Calculated properties

We ran r2SCAN on SmCo2In (Pmma) and found that its atomic volume is 19 A^3/atom.
When cubic antiperovskite PbCa₃O is calculated with r2SCAN, the theoretical min. direct gap is 0.19 eV and the theoretical fundamental gap including spin–orbit effects is 0.00 eV.
When Ba2Mg2CuP3 (P63/mmc) is calculated with r2SCAN+rVV10, the theoretical bandgap is 0.6 eV.
When CaCs₂F₄ (I4/mmm) is calculated with PBEsol ΔSCF, scaled to measurement, the estimated E_abs (Ce³⁺, lowest 4f→5d) is 4.03 eV.